Relaxed structures from a DFT study of P on O's site in SrBi2Ta2O9 (Cmc21)

They can include metastable forms and reference structures, such as a clean host or a free molecule. Learned potentials proposed many of the starting structures, and made any amorphous part.

A periodic cell (Bi16O71PSr8Ta16, charge -1), relaxed in r2SCAN with forces of up to 0.19 eV/Å left:
112
Lattice="0 0 -11.1166 0 11.1055 -5.5583 12.5713 -2.7764 0" pbc="T T T"
O 10.408 8.407 -15.513
O 1.696 8.375 -15.397
O 6.373 8.374 -15.162
O 12.557 3.927 -14.094
O 3.942 7.299 -14.111
Ta 10.451 4.176 -13.997
O 8.614 4.546 -14.024
Sr 12.529 6.911 -13.991
Ta 2.106 6.954 -14.015
Bi 5.074 3.994 -13.575
Bi 7.54 6.788 -13.559
Bi 5.065 9.61 -13.555
O 10.482 2.689 -12.736
O 2.099 5.454 -12.743
O 10.452 8.242 -12.74
O 1.692 2.711 -12.611
O 10.872 5.494 -12.605
O 1.676 8.252 -12.609
O 6.384 2.745 -12.377
O 6.249 5.492 -12.337
O 6.338 8.235 -12.318
O 8.633 1.004 -11.366
O 8.605 6.587 -11.353
O 3.928 9.452 -11.445
O 3.947 3.774 -11.303
O -0.001 4.397 -11.267
Sr 12.544 -1.41 -11.235
Ta 10.466 1.376 -11.227
Ta 2.112 4.156 -11.236
Sr 12.558 4.158 -11.188
Ta 10.453 6.929 -11.221
O 12.519 7.133 -11.21
Ta 2.076 9.712 -11.246
Bi 7.58 -1.262 -10.858
Bi 5.059 1.551 -10.774
Bi 7.557 4.349 -10.814
Bi 5.077 7.101 -10.79
O 2.01 0.072 -9.967
O 2.109 5.626 -9.957
O 10.426 8.415 -9.957
O 10.438 2.845 -9.947
O 10.837 0.045 -9.835
O 1.697 2.819 -9.821
O 10.805 5.59 -9.828
O 1.726 8.376 -9.844
O 6.374 0.043 -9.657
O 6.371 2.906 -9.611
O 6.326 5.702 -9.611
O 6.285 8.454 -9.572
O 12.474 -1.653 -8.573
O 8.581 -1.005 -8.514
Ta 1.889 1.386 -8.455
O 12.558 3.946 -8.524
O 8.596 4.553 -8.497
Ta 2.122 6.958 -8.453
O 3.956 7.317 -8.53
Ta 10.41 -1.369 -8.439
Sr 12.534 1.44 -8.439
Ta 10.438 4.184 -8.438
Sr 12.564 6.929 -8.431
P 4.262 1.422 -8.183
Bi 7.532 1.21 -8.023
Bi 5.04 3.985 -7.959
Bi 7.557 6.775 -7.984
Bi 5.057 9.587 -8.026
O 1.815 -0.107 -7.164
O 10.448 2.679 -7.186
O 2.096 5.461 -7.193
O 10.477 8.247 -7.185
O 10.875 -0.065 -7.054
O 1.588 2.73 -7.058
O 1.703 8.269 -7.051
O 10.851 5.487 -7.047
O 6.369 -0.136 -6.755
O 6.298 8.276 -6.806
O 6.456 2.811 -6.688
O 6.302 5.536 -6.725
O 8.629 0.988 -5.758
O 3.927 3.777 -5.788
O 8.614 6.616 -5.793
Ta 10.462 1.38 -5.665
O 12.553 1.658 -5.722
Ta 2.073 4.148 -5.681
Ta 10.461 6.938 -5.667
O 12.545 7.164 -5.741
O 3.952 9.382 -5.732
Ta 2.106 9.705 -5.674
Sr 12.545 -1.429 -5.616
Sr 12.561 4.169 -5.644
Bi 7.589 -1.235 -5.211
Bi 5.078 1.578 -5.248
Bi 7.555 4.34 -5.229
Bi 5.063 7.116 -5.218
O 2.109 0.074 -4.405
O 10.416 2.853 -4.393
O 2.096 5.617 -4.4
O 10.878 0.052 -4.275
O 1.687 2.82 -4.285
O 10.828 5.596 -4.281
O 6.31 0.078 -4.015
O 6.347 2.884 -3.988
O 6.249 5.614 -3.981
O 8.635 -1.005 -2.95
O 0 1.131 -2.968
O 3.951 1.76 -2.995
Ta 10.476 -1.371 -2.888
Ta 2.112 1.399 -2.895
Sr 0.005 4.184 -2.867
Bi 7.575 1.238 -2.462
O 2.1 -0.091 -1.631
O 10.894 -0.053 -1.498
O 6.336 -0.114 -1.289

A periodic cell (Bi16O71PSr8Ta16, charge +1), relaxed in r2SCAN with forces of up to 0.16 eV/Å left:
112
Lattice="0 0 -11.1166 0 11.1055 -5.5583 12.5713 -2.7764 0" pbc="T T T"
O 10.449 8.418 -15.525
O 1.703 8.357 -15.414
O 6.302 8.587 -15.25
O 12.566 3.928 -14.096
O 3.96 7.307 -14.132
Ta 10.463 4.165 -13.988
O 8.627 4.573 -14.009
Sr 12.529 6.893 -13.999
Ta 2.098 6.957 -14.018
Bi 5.099 4.092 -13.683
Bi 7.631 6.746 -13.492
Bi 5.032 9.495 -13.431
O 2.096 5.457 -12.758
O 10.423 8.242 -12.765
O 10.467 2.674 -12.737
O 1.685 2.711 -12.628
O 10.887 5.49 -12.614
O 1.69 8.245 -12.615
O 6.31 2.72 -12.43
O 6.295 5.451 -12.356
O 6.348 8.194 -12.293
O 3.937 3.798 -11.368
O 8.619 6.557 -11.382
O 3.924 9.372 -11.35
Sr 12.547 -1.416 -11.262
O 8.623 0.973 -11.317
O 0.009 4.398 -11.273
Ta 10.455 1.359 -11.22
Ta 2.068 4.163 -11.25
Sr 12.553 4.151 -11.197
Ta 10.48 6.943 -11.227
O 12.511 7.156 -11.225
Ta 2.071 9.706 -11.234
Bi 7.664 -1.528 -11.086
Bi 4.947 1.794 -10.966
Bi 7.59 4.351 -10.802
Bi 5.055 7.084 -10.747
O 2.093 0.04 -9.973
O 10.441 2.841 -9.956
O 2.117 5.617 -9.957
O 10.394 8.417 -9.961
O 1.725 2.791 -9.857
O 10.871 0.036 -9.836
O 10.812 5.596 -9.836
O 1.678 8.36 -9.849
O 6.265 2.99 -9.693
O 6.356 5.713 -9.613
O 6.262 8.447 -9.558
O 5.557 0.558 -8.994
O 12.522 -1.654 -8.565
O 8.536 -0.991 -8.613
Ta 10.356 -1.365 -8.47
Ta 1.883 1.329 -8.496
O 12.549 3.919 -8.523
Ta 10.458 4.172 -8.454
O 8.602 4.544 -8.534
Ta 2.107 6.956 -8.461
O 3.944 7.367 -8.531
Sr 12.564 1.409 -8.44
Sr 12.56 6.94 -8.437
P 4.352 1.402 -8.153
Bi 5.088 4.016 -7.987
Bi 7.619 6.735 -8.034
Bi 5.022 9.589 -8.005
Bi 7.61 1.202 -7.847
O 1.853 -0.145 -7.175
O 10.446 2.673 -7.193
O 2.108 5.457 -7.192
O 10.533 8.245 -7.186
O 10.849 -0.084 -7.08
O 1.791 2.683 -7.098
O 1.659 8.257 -7.07
O 10.832 5.486 -7.048
O 6.356 5.534 -6.752
O 6.358 8.275 -6.836
O 6.522 2.805 -6.711
O 6.364 -0.153 -6.644
O 8.635 1.007 -5.813
O 12.568 1.574 -5.774
O 8.609 6.758 -5.788
O 3.932 9.287 -5.831
Ta 10.5 1.377 -5.675
O 3.992 3.794 -5.737
Ta 2.147 4.146 -5.684
Sr 12.563 4.136 -5.654
Ta 10.488 6.927 -5.668
O 12.564 7.161 -5.722
Ta 2.1 9.678 -5.702
Sr 12.567 -1.4 -5.638
Bi 5.112 1.591 -5.214
Bi 7.588 4.384 -5.238
Bi 5.041 7.151 -5.204
Bi 7.576 -1.254 -5.121
O 2.113 0.067 -4.406
O 10.456 2.837 -4.399
O 2.095 5.604 -4.407
O 10.827 0.04 -4.283
O 1.714 2.811 -4.308
O 10.817 5.584 -4.291
O 6.385 2.953 -4.014
O 6.29 5.693 -3.99
O 6.327 0.078 -3.897
O 12.565 -1.627 -2.994
O 3.964 1.77 -2.961
Ta 10.491 -1.379 -2.882
Ta 2.127 1.405 -2.904
Sr 0.008 4.17 -2.884
O 8.621 -1.048 -2.807
Bi 7.598 1.185 -2.352
O 2.098 -0.091 -1.637
O 10.899 -0.047 -1.5
O 6.319 -0.127 -1.086

A periodic cell (Bi16O71PSr8Ta16, atomic moments summing to 0.6 μB), relaxed in r2SCAN with forces of up to 0.37 eV/Å left:
112
Lattice="0 0 -11.1166 0 11.1055 -5.5583 12.5713 -2.7764 0" pbc="T T T"
O 10.402 8.412 -15.512
O 1.694 8.377 -15.409
O 6.377 8.382 -15.151
O 12.562 3.937 -14.102
O 3.945 7.308 -14.119
Ta 10.455 4.173 -13.997
O 8.612 4.53 -14.021
Sr 12.532 6.901 -13.99
Ta 2.101 6.966 -14.025
Bi 5.052 4.01 -13.568
Bi 7.551 6.756 -13.53
Bi 5.067 9.572 -13.539
O 10.502 2.689 -12.734
O 2.092 5.47 -12.748
O 10.412 8.243 -12.741
O 1.692 2.718 -12.621
O 10.872 5.496 -12.611
O 1.679 8.267 -12.622
O 6.341 2.689 -12.374
O 6.257 5.461 -12.326
O 6.348 8.214 -12.304
O 8.636 1.011 -11.372
O 3.952 3.774 -11.369
O 3.935 9.408 -11.415
Sr 12.538 -1.407 -11.261
Ta 2.123 4.169 -11.256
O 0.013 4.385 -11.255
O 8.611 6.538 -11.32
O 12.535 7.164 -11.264
Ta 10.47 1.374 -11.228
Sr 12.563 4.151 -11.203
Ta 10.456 6.926 -11.226
Ta 2.084 9.71 -11.244
Bi 5.14 1.512 -10.912
Bi 7.57 -1.268 -10.841
Bi 5.061 7.103 -10.78
Bi 7.537 4.352 -10.746
O 1.998 0.077 -9.975
O 2.134 5.626 -9.96
O 10.426 8.411 -9.958
O 10.45 2.844 -9.948
O 1.713 8.376 -9.852
O 10.844 0.033 -9.837
O 1.742 2.816 -9.827
O 10.844 5.596 -9.836
O 6.355 0.064 -9.668
O 6.284 2.857 -9.58
O 6.288 5.681 -9.569
O 6.283 8.445 -9.567
O 12.481 -1.672 -8.547
O 8.563 -0.997 -8.52
Ta 1.844 1.394 -8.481
O 12.567 3.942 -8.526
O 8.602 4.554 -8.533
Ta 2.114 6.96 -8.455
O 3.953 7.343 -8.53
Ta 10.383 -1.366 -8.441
Sr 12.53 1.448 -8.447
Ta 10.451 4.188 -8.446
Sr 12.565 6.939 -8.433
P 4.253 1.397 -8.143
Bi 7.517 1.22 -8.003
Bi 7.558 6.789 -7.971
Bi 5.035 9.563 -8.027
Bi 5.034 4.002 -7.891
O 1.926 -0.074 -7.169
O 10.455 2.69 -7.187
O 2.109 5.465 -7.195
O 10.472 8.256 -7.185
O 10.873 -0.063 -7.065
O 1.607 2.735 -7.072
O 10.847 5.492 -7.056
O 1.698 8.277 -7.06
O 6.303 8.291 -6.799
O 6.367 -0.145 -6.747
O 6.461 2.817 -6.669
O 6.292 5.532 -6.729
O 8.628 0.992 -5.765
O 3.934 3.788 -5.767
O 8.61 6.614 -5.809
Ta 10.46 1.382 -5.672
O 12.559 1.654 -5.727
Ta 2.071 4.155 -5.681
Ta 10.462 6.942 -5.668
O 12.536 7.167 -5.746
O 3.95 9.391 -5.74
Ta 2.103 9.708 -5.682
Sr 12.543 -1.416 -5.617
Sr 12.555 4.172 -5.649
Bi 7.578 -1.241 -5.215
Bi 5.099 1.59 -5.202
Bi 7.566 4.35 -5.21
Bi 5.06 7.122 -5.197
O 2.108 0.069 -4.401
O 10.419 2.851 -4.393
O 2.1 5.62 -4.401
O 10.87 0.051 -4.284
O 1.689 2.819 -4.293
O 10.818 5.598 -4.282
O 6.313 0.08 -4.006
O 6.361 2.887 -3.966
O 6.26 5.627 -3.978
O 12.57 -1.639 -2.969
O 3.955 1.762 -2.999
Ta 10.472 -1.369 -2.892
O 8.626 -0.996 -2.938
Ta 2.107 1.404 -2.902
Sr 0 4.186 -2.875
Bi 7.597 1.214 -2.473
O 2.1 -0.081 -1.629
O 10.892 -0.047 -1.507
O 6.294 -0.07 -1.265

A periodic cell (Bi16O71PSr8Ta16, charge +2, atomic moments summing to 0.6 μB), relaxed in r2SCAN with forces of up to 0.17 eV/Å left:
112
Lattice="0 0 -11.1166 0 11.1055 -5.5583 12.5713 -2.7764 0" pbc="T T T"
O 10.424 8.415 -15.523
O 1.717 8.36 -15.416
O 6.293 8.602 -15.233
O 0.002 6.711 -14.103
O 3.973 7.299 -14.125
Ta 10.47 4.159 -13.987
O 8.627 4.558 -14.017
Sr 12.539 6.877 -13.998
Ta 2.093 6.96 -14.029
Bi 5.098 4.103 -13.679
Bi 7.651 6.72 -13.46
Bi 5.022 9.412 -13.41
O 2.089 5.462 -12.762
O 10.389 8.24 -12.761
O 10.49 2.676 -12.732
O 1.682 2.712 -12.628
O 10.886 5.491 -12.616
O 1.706 8.252 -12.625
O 6.31 2.703 -12.439
O 6.305 5.432 -12.336
O 6.355 8.168 -12.271
O 3.94 3.788 -11.414
Sr 12.539 -1.416 -11.285
O 8.628 0.977 -11.319
Ta 2.076 4.176 -11.265
O 0.024 4.386 -11.254
O 8.624 6.531 -11.339
O 12.542 7.184 -11.285
O 3.935 9.313 -11.318
Ta 10.462 1.356 -11.216
Sr 12.562 4.147 -11.205
Ta 10.482 6.938 -11.229
Ta 2.082 9.707 -11.231
Bi 7.659 -1.507 -11.071
Bi 4.934 1.772 -11.048
Bi 7.567 4.307 -10.777
Bi 5.024 7.071 -10.711
O 2.091 0.055 -9.98
O 10.455 2.839 -9.954
O 2.146 5.622 -9.964
O 10.414 8.407 -9.955
O 1.753 2.792 -9.851
O 1.677 8.367 -9.853
O 10.874 0.024 -9.837
O 10.855 5.6 -9.842
O 6.202 2.956 -9.7
O 6.304 5.649 -9.54
O 6.275 8.413 -9.548
O 5.466 0.58 -8.984
O 8.518 -0.982 -8.608
O 12.507 -1.681 -8.545
Ta 10.333 -1.368 -8.467
Ta 1.832 1.351 -8.514
O 12.566 3.916 -8.527
Ta 10.466 4.18 -8.459
O 8.61 4.55 -8.549
Ta 2.095 6.956 -8.459
O 3.949 7.36 -8.533
Sr 12.553 1.422 -8.442
Sr 12.566 6.952 -8.435
P 4.349 1.359 -8.095
Bi 5.161 4.099 -7.953
Bi 7.643 6.768 -8.036
Bi 5.02 9.572 -8.004
Bi 7.612 1.189 -7.822
O 1.99 -0.123 -7.203
O 10.457 2.684 -7.195
O 2.114 5.458 -7.194
O 10.544 8.25 -7.18
O 10.844 -0.083 -7.086
O 1.76 2.688 -7.098
O 10.844 5.49 -7.057
O 1.667 8.264 -7.072
O 6.349 5.536 -6.778
O 6.372 8.279 -6.826
O 6.357 -0.169 -6.65
O 6.513 2.811 -6.722
O 8.632 1.021 -5.829
O 12.562 1.576 -5.762
O 8.61 6.727 -5.826
O 3.936 9.291 -5.831
Ta 10.506 1.382 -5.679
O 3.998 3.801 -5.734
Ta 2.154 4.145 -5.689
Sr 12.566 4.14 -5.658
Ta 10.49 6.927 -5.667
O 12.563 7.158 -5.713
Ta 2.103 9.689 -5.704
Sr 12.559 -1.386 -5.623
Bi 5.112 1.603 -5.195
Bi 7.61 4.383 -5.201
Bi 5.037 7.168 -5.181
Bi 7.561 -1.266 -5.128
O 2.13 0.071 -4.411
O 10.449 2.837 -4.397
O 2.103 5.607 -4.412
O 10.805 0.039 -4.285
O 1.727 2.813 -4.309
O 10.813 5.584 -4.291
O 6.4 2.951 -4.005
O 6.311 5.705 -3.995
O 6.326 0.062 -3.889
O 12.57 -1.617 -2.996
Ta 10.486 -1.379 -2.882
Ta 2.128 1.412 -2.905
O 3.971 1.782 -2.936
Sr 0.007 4.167 -2.893
O 8.614 -1.065 -2.783
Bi 7.614 1.17 -2.358
O 2.095 -0.089 -1.64
O 10.9 -0.041 -1.506
O 6.305 -0.102 -1.063

A periodic cell (Bi16O71PSr8Ta16, charge +5), relaxed in r2SCAN with forces of up to 0.15 eV/Å left:
112
Lattice="0 0 -11.1166 0 11.1055 -5.5583 12.5713 -2.7764 0" pbc="T T T"
O 10.484 8.38 -15.458
O 1.741 8.377 -15.387
O 6.284 8.66 -15.171
O 12.545 3.976 -14.099
O 8.628 4.56 -14.134
O 3.989 7.239 -14.095
Ta 10.519 4.165 -13.977
Sr 12.559 6.901 -13.988
Ta 2.104 6.969 -14.006
Bi 5.095 4.228 -13.752
Bi 7.68 6.795 -13.463
Bi 5.035 9.538 -13.442
O 10.513 2.688 -12.7
O 1.97 5.504 -12.733
O 10.427 8.236 -12.708
O 1.647 2.668 -12.602
O 10.874 5.499 -12.612
O 1.716 8.282 -12.608
O 6.232 2.716 -12.522
O 6.326 5.483 -12.364
O 6.358 8.201 -12.294
O 3.888 3.825 -11.746
Bi 4.582 1.703 -11.622
O 8.61 0.999 -11.37
Ta 2.054 4.178 -11.254
O 8.644 6.356 -11.277
O 0.001 9.961 -11.276
Sr 12.553 -1.406 -11.206
Ta 10.445 1.347 -11.21
O 0.037 4.322 -11.194
Sr 0.016 6.897 -11.213
Ta 10.538 6.912 -11.187
O 3.986 9.287 -11.242
Ta 2.141 9.696 -11.224
Bi 7.563 -1.382 -11.071
Bi 7.557 4.443 -10.772
Bi 5.016 7.122 -10.834
O 2.194 5.596 -9.956
O 2.214 0.068 -9.948
O 10.466 2.816 -9.934
O 10.387 8.36 -9.91
O 10.837 -0.006 -9.823
O 1.962 2.788 -9.829
O 10.93 5.567 -9.834
O 1.768 8.353 -9.819
O 5.243 2.806 -9.697
O 6.225 5.603 -9.543
O 6.259 8.357 -9.538
O 5.706 0.48 -9.102
P 4.886 1.735 -8.595
O 8.628 4.583 -8.598
O 8.546 -0.978 -8.453
O 0.098 1.151 -8.488
O 0.033 6.654 -8.51
Ta 10.381 -1.381 -8.429
Ta 2.015 1.356 -8.439
Sr 0.017 4.142 -8.427
Ta 10.466 4.158 -8.445
Ta 2.046 6.954 -8.437
O 4.009 7.046 -8.385
Sr 0.01 9.705 -8.408
Bi 4.707 4.777 -7.964
Bi 7.649 6.761 -7.989
Bi 5.025 9.512 -8.008
Bi 7.753 1.013 -7.781
O 5.651 2.356 -7.347
O 2.249 -0.118 -7.192
O 10.432 2.68 -7.172
O 2.096 5.415 -7.192
O 10.866 -0.086 -7.077
O 10.879 5.485 -7.062
O 10.523 8.263 -7.142
O 1.882 2.681 -7.041
O 1.719 8.257 -7.05
O 6.307 5.535 -6.786
O 6.408 8.303 -6.787
O 6.346 -0.187 -6.638
O 8.631 0.975 -5.773
O 12.549 1.56 -5.752
O 8.636 6.618 -5.813
O 3.97 9.293 -5.811
O 4.017 4.008 -5.684
Ta 10.528 6.92 -5.659
Ta 2.131 9.701 -5.66
O 0.025 9.939 -5.7
Sr 12.569 -1.379 -5.633
Ta 10.536 1.38 -5.647
Ta 2.163 4.163 -5.638
Sr 0.012 6.919 -5.637
Bi 7.542 -1.288 -5.103
Bi 7.697 4.478 -5.121
Bi 5.023 7.238 -5.121
Bi 4.969 1.522 -5.023
O 2.148 0.072 -4.413
O 10.465 2.811 -4.366
O 2.04 5.633 -4.378
O 10.826 0.004 -4.274
O 1.747 2.814 -4.282
O 10.835 5.576 -4.294
O 6.347 2.912 -4.175
O 6.403 5.782 -3.983
O 6.242 0.052 -3.892
O 0.011 1.118 -3.001
Ta 10.445 -1.373 -2.862
Ta 2.011 1.385 -2.896
O 3.959 1.747 -2.897
Sr 0 4.184 -2.877
O 8.587 -1.038 -2.792
Bi 7.596 1.22 -2.407
O 2.128 -0.099 -1.623
O 10.908 -0.051 -1.497
O 6.246 -0.082 -1.171

A periodic cell (Bi16O71PSr8Ta16, charge +4, atomic moments summing to 0.7 μB), relaxed in r2SCAN with forces of up to 0.20 eV/Å left:
112
Lattice="0 0 -11.1166 0 11.1055 -5.5583 12.5713 -2.7764 0" pbc="T T T"
O 10.491 8.375 -15.46
O 1.727 8.373 -15.389
O 6.349 8.407 -15.069
O 8.602 4.504 -14.165
O 12.537 3.963 -14.069
O 3.964 7.279 -14.071
Ta 10.478 4.151 -13.997
Sr 12.524 6.864 -13.987
Ta 2.097 6.964 -13.992
Bi 5.039 9.538 -13.559
Bi 5.035 4.027 -13.523
Bi 7.571 6.769 -13.532
O 10.488 2.688 -12.709
O 2.034 5.507 -12.702
O 10.425 8.237 -12.71
O 1.692 2.726 -12.616
O 10.821 5.491 -12.619
O 1.699 8.298 -12.621
O 6.288 2.6 -12.414
O 6.286 5.465 -12.314
O 6.301 8.199 -12.327
O 3.946 3.809 -11.503
O 8.625 0.968 -11.372
Sr 12.548 -1.382 -11.255
O 3.963 9.307 -11.308
O 0.003 9.971 -11.326
Bi 5 1.28 -11.221
Ta 10.458 1.36 -11.212
Sr 12.56 4.122 -11.249
Ta 2.128 4.169 -11.233
O 0.015 4.343 -11.209
O 8.621 6.418 -11.209
Ta 10.487 6.905 -11.2
Ta 2.119 9.728 -11.248
Bi 7.518 -1.266 -10.87
Bi 4.987 7.145 -10.845
Bi 7.513 4.474 -10.688
O 2.244 0.084 -9.917
O 10.437 2.831 -9.927
O 2.182 5.603 -9.911
O 1.703 8.381 -9.852
O 10.453 8.369 -9.919
O 10.844 -0.006 -9.82
O 1.862 2.793 -9.81
O 10.93 5.573 -9.84
O 6.24 0.053 -9.699
O 5.809 2.69 -9.64
O 6.263 8.4 -9.578
O 6.187 5.67 -9.493
O 8.571 -1.045 -8.479
O 0.077 1.102 -8.487
Sr 12.568 1.409 -8.45
O 8.612 4.611 -8.541
O 0.014 6.686 -8.524
Ta 1.966 7.021 -8.465
O 3.935 7.285 -8.454
Ta 10.405 -1.402 -8.435
Ta 1.926 1.372 -8.448
P 4.901 2.418 -8.383
Ta 10.44 4.186 -8.447
Sr 12.554 6.989 -8.425
Bi 7.704 0.968 -7.994
Bi 4.985 9.444 -8.029
Bi 7.605 6.817 -7.92
Bi 4.527 5.046 -7.838
O 2.262 -0.054 -7.176
O 5.906 2.377 -7.192
O 10.479 2.707 -7.176
O 2.109 5.5 -7.179
O 10.902 -0.087 -7.09
O 1.809 2.709 -7.056
O 10.9 5.509 -7.068
O 1.678 8.31 -7.053
O 10.491 8.269 -7.149
O 6.343 -0.206 -6.824
O 6.318 8.289 -6.757
O 6.291 5.553 -6.719
O 8.634 0.976 -5.893
O 3.965 4.033 -5.782
O 0.001 4.362 -5.769
O 8.636 6.567 -5.78
O 3.969 9.363 -5.773
Ta 10.491 1.37 -5.684
Ta 10.506 6.921 -5.664
O 0.019 9.974 -5.671
Sr 12.56 -1.387 -5.593
Sr 12.565 4.145 -5.626
Ta 2.092 4.168 -5.629
Ta 2.118 9.708 -5.639
Bi 7.525 -1.286 -5.203
Bi 7.6 4.393 -5.118
Bi 5.027 7.151 -5.097
Bi 4.937 1.486 -4.989
O 2.121 0.065 -4.385
O 10.453 2.8 -4.382
O 2.03 5.629 -4.357
O 10.836 0.025 -4.296
O 1.766 2.819 -4.28
O 10.839 5.568 -4.297
O 6.31 2.848 -4.094
O 6.279 0.068 -4.011
O 6.318 5.678 -3.953
O 0.016 1.167 -2.972
Ta 10.441 -1.365 -2.881
O 8.595 -1.02 -2.939
Ta 2.06 1.391 -2.858
Sr 12.566 1.401 -2.857
O 3.974 1.707 -2.946
Bi 7.636 1.215 -2.493
O 2.097 -0.064 -1.586
O 10.879 -0.046 -1.51
O 6.296 -0.103 -1.311

A periodic cell (Bi16O71PSr8Ta16, charge +7), relaxed in r2SCAN with forces of up to 0.41 eV/Å left:
112
Lattice="0 0 -11.1166 0 11.1055 -5.5583 12.5713 -2.7764 0" pbc="T T T"
O 10.433 8.403 -15.491
O 1.755 8.354 -15.384
O 6.246 8.584 -15.112
O 8.623 4.555 -14.118
O 0.038 6.7 -14.079
Ta 10.498 4.183 -13.968
Ta 2.064 6.928 -13.981
O 3.982 7.385 -13.997
Sr 0.02 9.677 -13.969
Bi 5.079 4.249 -13.561
Bi 7.625 6.864 -13.464
Bi 4.842 9.336 -13.502
O 10.514 2.669 -12.747
O 2.113 5.452 -12.72
O 10.409 8.207 -12.732
O 1.706 2.671 -12.593
O 10.895 5.473 -12.594
O 1.705 8.255 -12.589
O 6.214 2.697 -12.399
O 6.325 5.546 -12.302
O 6.317 8.316 -12.311
Bi 4.577 1.487 -11.664
O 8.611 1.028 -11.428
O 3.961 3.731 -11.429
O 0.029 4.34 -11.255
O 8.645 6.389 -11.262
O 3.969 9.314 -11.321
Sr 12.565 -1.406 -11.174
Ta 10.467 1.362 -11.226
Ta 2.096 4.148 -11.208
Sr 0.019 6.893 -11.186
Ta 10.533 6.917 -11.19
O 12.556 7.164 -11.239
Ta 2.109 9.684 -11.209
Bi 7.388 -1.14 -10.859
Bi 5.066 7.138 -10.797
Bi 7.637 4.473 -10.687
O 10.393 8.396 -9.953
O 2.106 0.045 -9.922
O 10.431 2.824 -9.949
O 2.164 5.579 -9.919
O 10.817 0.036 -9.813
O 5.934 0.638 -9.758
O 1.807 2.774 -9.809
O 10.916 5.571 -9.816
O 1.765 8.342 -9.807
O 6.252 5.632 -9.522
O 6.36 8.362 -9.511
O 6.1 2.906 -8.701
O 8.649 4.6 -8.58
O 0.016 1.137 -8.487
P 5.534 1.487 -8.528
O 0.024 6.669 -8.485
Ta 10.451 -1.406 -8.428
O 8.597 -0.884 -8.436
Ta 1.978 1.361 -8.419
O 4.014 1.574 -8.418
Sr 0.022 4.153 -8.427
Ta 10.504 4.19 -8.438
Ta 2.075 6.951 -8.424
O 4.025 7.118 -8.414
Sr 0.016 9.675 -8.387
Bi 4.754 4.708 -8.062
Bi 5.005 9.428 -8.012
Bi 8.429 1.251 -7.908
Bi 7.664 6.784 -7.892
O 6.159 0.838 -7.272
O 2.079 -0.125 -7.163
O 10.386 2.597 -7.235
O 2.118 5.43 -7.166
O 10.441 8.201 -7.18
O 10.872 -0.075 -7.064
O 1.747 2.692 -7.034
O 10.873 5.442 -7.017
O 1.739 8.261 -7.041
O 6.236 5.543 -6.762
O 6.396 8.328 -6.709
O 4.047 3.838 -5.859
O 8.675 0.977 -5.825
O 8.63 6.514 -5.753
O 3.983 9.37 -5.801
Ta 2.209 4.142 -5.658
O 0.006 4.381 -5.71
O 12.56 7.15 -5.716
Sr 0.011 1.369 -5.639
Ta 10.622 1.375 -5.575
Sr 0.049 6.936 -5.621
Ta 10.518 6.907 -5.628
Ta 2.122 9.687 -5.638
Bi 5.053 7.19 -5.185
Bi 7.646 4.465 -5.061
Bi 7.643 -1.258 -4.988
Bi 4.88 1.563 -4.894
O 2.159 0.052 -4.384
O 10.472 2.861 -4.393
O 2.188 5.602 -4.366
O 1.805 2.796 -4.277
O 10.876 5.586 -4.253
O 10.867 0.021 -4.245
O 6.255 0.085 -4.045
O 6.26 2.944 -4.024
O 6.343 5.77 -3.935
O 12.568 -1.667 -2.985
O 8.586 -1.029 -2.988
Ta 1.979 1.363 -2.879
Ta 10.46 -1.411 -2.841
O 3.982 1.642 -2.827
Sr 0.039 4.162 -2.82
Bi 7.578 1.319 -2.409
O 2.096 -0.089 -1.592
O 10.879 -0.102 -1.489
O 6.183 -0.041 -1.311
